Computed values

LiZrGa (P4/nmm) was studied in r2SCAN, where its density equals 5.07 g/cm³, its energy above competing phases equals 109 meV/atom, its cohesive energy equals 3.74 eV/atom and its states at Fermi level equals 0.54 per eV per atom.
Within r2SCAN, IrMnO4 (I41md, tetragonal) is found to have a shear modulus of 112 GPa and a Young's modulus of 294 GPa.
Measurements on Ni3Y (R-3m) find an ordered moment of 0.057 μB (for Ni, neutron diffraction) and a saturation moment per atom of 0.03 μB (magnetic measurement). Within r2SCAN, PuNi3-type Ni3Y is found to have a largest atomic moment of 0.38 μB, a magnetisation of 0.14 T, a size of the spin polarisation at Fermi level of 36 % and a lead of parallel spins over the best other order of 4 meV per magnetic atom.
Within diffusion Monte Carlo on cohesion (with LDA's fixed nodes), two-layer pseudowollastonite (CaSiO3) (C2/c, monoclinic) is found to have a cohesive energy by diffusion Monte Carlo of 6.24 eV per atom.